First-principles data

Compound & Space group & System & Method & Remark & Result & lab value \\
\hline
WMo2CrN4 & P3m1 & - & MACE-MPA-0 (machine-learned potential) & - & modulus of rigidity (Hill average) 186.1 GPa; VRH Young's modulus 484.9 GPa; C11 621.1 GPa; C12 286.9 GPa; C13 271.6 GPa; C33 798.8 GPa & - \\
ordered W0.5Mo0.5S2 & - & nanosheet, ε_biax = -1.5% in plane & HSE06@PBE & - & IP 5.93 eV & - \\
monoclinic Nb2WMo2 & C2/m & +2.4% [010] uniaxial strain, lateral dimensions fixed & PET-MAD-S 1.6 (machine-learned potential) & - & total energy per atom referenced to zero strain 7.690 meV/atom; stress along the uniaxial loading direction (positive for tension) 6.102 GPa & - \\
monoclinic ZrSiO4 (zirconium(IV) silicate) & C2 & - & MACE-MPA-0 (machine-learned potential) & - & volume 19.7 Å^3/atom & ZrSiO4 (I41/amd): volume 10.91 Å³/atom (diffraction) \\
chalcopyrite magnesium silicon nitride & I-42d & -1% axial strain in the [001] direction & SCAN & - & computed band gap Eg 4.06 eV & unstrained MgSiN2 (wurtzite-type superstructure, orthorhombic, Pna21): band gap 5.6 eV (powder, X-ray absorption and emission spectroscopy) \\
Sr2HfRuO6 & I4/m & - & DFT (PBEsol) & - & density of electronic states g(E) within roughly 0.4 eV on either side of the Fermi level 0.301 states/eV per atom; degree of spin polarisation around EF -67.28 %; maximum spin magnetic moment on a single atom 1.079 μB & - \\
rhombohedral ordered LiCd0.5Zn0.5F3 & R3 & +0.8% axial strain in the [11-20] direction & WC & - & total energy per atom referenced to zero strain 0.168 meV/atom; stress along the uniaxial loading direction (positive for tension) 0.623 GPa & - \\
tetragonal ScBa2NbO6 & P4/mmm & -0.8% equibiaxial strain in (001) & DFT (PBE) & - & volume 14.1 Å^3/atom & - \\
tetragonal LiCuO & I4/mmm & [110], [001] shear strain component = +3.38% & DFT (PBE) & - & ⟨dNN⟩ 1.898 angstrom; shortest Cu–neighbor distance in the first coordination shell 1.864 angstrom; maximum distance from Cu to its first-shell neighbors 1.864 angstrom & - \\
tetragonal PtNi3Si4 & P4mm & - & DFT (PBE) & - & density of electronic states g(E) within roughly 0.2 eV on either side of the Fermi level 0.301 states/eV per atom & - \\
monoclinic ordered SnSe1.25Te0.75 & Cm & in the unit cell of W4Se5Te3 & PBE+D3(BJ) & - & ⟨dNN⟩ 2.746 angstrom; mean distance d_avg of the 6 nearest atoms from the Sn site 2.905 angstrom & - \\
trigonal Pt3SSe5 & P3m1 & +1% equibiaxial strain in (0001) & PBE+D3(BJ) & - & volume 19.4 Å^3/atom & - \\
rhombohedral MnSnCl6 & R3 & +1% equibiaxial strain in (0001) & r2SCAN meta-GGA & - & magnetic moment 0.62 μB/atom & - \\
monoclinic MnFeIr2O6 & C2/m & - & r2SCAN meta-GGA & - & magnetic moment 0.04 μB/atom & - \\
tetragonal ordered Sn0.25Si0.25Ge0.5 & I-42d & -2% equibiaxial strain in (001) & PET-MAD-S 1.6 (machine-learned potential) & without LO-TO splitting & ω_max(Γ) 397 1/cm & - \\
tetragonal KYBiTaO6 & P4mm & - & PBE+D3(BJ) & - & ΔEf -2.43 eV per atom & - \\
monoclinic Zn2Ta2VO8 & C2/c & - & r2SCAN meta-GGA & - & maximum spin magnetic moment on a single atom 2.560 μB & - \\
monoclinic CdAuP3 & C2/m & - & DFT (PBEsol) & - & electronic DOS g(EF) 0.214 states/eV per atom & - \\
hexagonal ordered In0.5Ga0.5Se0.5Te0.5 & P-6m2 & - & DFT-LDA & doubtful: the gap is so narrow that the bands may be crossed or inverted & computed minimum direct band gap 0.111 eV & - \\
monoclinic ordered PbGeSe1.5Te1.5 & Cm & - & rVV10 & - & volume 29.6 Å^3/atom & - \\
hexagonal ordered Ta0.5Nb0.5N & P-6m2 & - & PET-OMat-S (machine-learned potential) & - & ΔEf -1.17 eV per atom & - \\
monoclinic ordered ZnSe0.25Te0.75 & Pm & - & DFT (PBEsol) & - & ΔEf -0.45 eV per atom & - \\
HfZrTi2O8 & P422 & -1.5% uniaxial strain along [110] & DFT (PBEsol) & - & computed band gap Eg 2.93 eV & - \\
trigonal LiMg2 & P-3m1 & +2.25% axial strain in the [11-20] direction & MEAM (force field) & - & stress along the uniaxial loading direction (positive for tension) 0.666 GPa & - \\
cubic CoTi & Pm-3m & in the unit cell of CoFe & PET-OMat-S (machine-learned potential) & without LO-TO splitting & ω_max(Γ) 291 1/cm & - \\
rock-salt magnesium monosulfide & - & [001], [110] shear strain component = +1.8% & DFT (PBE) & - & directionally averaged hole effective mass (harmonic mean) 0.525 m0; total energy per atom referenced to zero strain 0.976 meV/atom; shearing stress (τ) 0.971 GPa & - \\
monoclinic Cu2P2S7 & C2/m & - & MACE-MPA-0 (machine-learned potential) & doubtful: it relaxed to a cell whose proportions differ from the given one's by over 8% & lowest ω_opt(Γ) (< 0 if imaginary) -116.0 1/cm & - \\
Fe3PtNi & P4mm & +1.6% uniaxial strain along [001] & DFT (PBEsol) & - & mean transverse normal strain -0.573 % & - \\
orthorhombic ordered Nb0.5Ta0.5Al3 & Cmmm & - & r2SCAN meta-GGA & - & bulk modulus B0 141 GPa & - \\
tetragonal RbTlO & P4/nmm & - & PBEsol+D3(BJ) & doubtful: it includes the strain energy of another functional's geometry & ΔEf -0.82 eV per atom & - \\
tetragonal Na3Cl2F & I4/mmm & - & MS2 & - & ΔEf -2.11 eV per atom & - \\
rhombohedral ordered Sc0.75Ga0.25N & R-3m & - & r2SCAN meta-GGA & - & Debye temperature ΘD from the average sound velocity 761.5 K & - \\